DFT results

Q: What does PET-MAD-S 1.6 (machine-learned potential) give for SnSi4C3Ge2 in R3m (at 4 GPa)?
A: The volume is 15 Å³/atom.

Measurements on unstrained ZnSe (wurtzite, P63mc) find a band gap of 2.8 eV (0 K, direct).
Task: estimate the LDA result for hexagonal ZnSe (+1.6% axial strain in the [0001] direction).
Answer: theoretical smallest direct gap 1.430 eV

Experimentally, unstrained MnBiS2Cl (Pnma) has a volume of 22.68 Å³/atom (diffraction).
Task: estimate the PBEsol result for MnBiS2Cl in C2/m (+1% biaxial strain in the (001) plane).
Answer: volume 22 Å³/atom

Q: What does PBE+D3(BJ) give for SnSeS in P3m1?
A: The volume is 24 Å³/atom.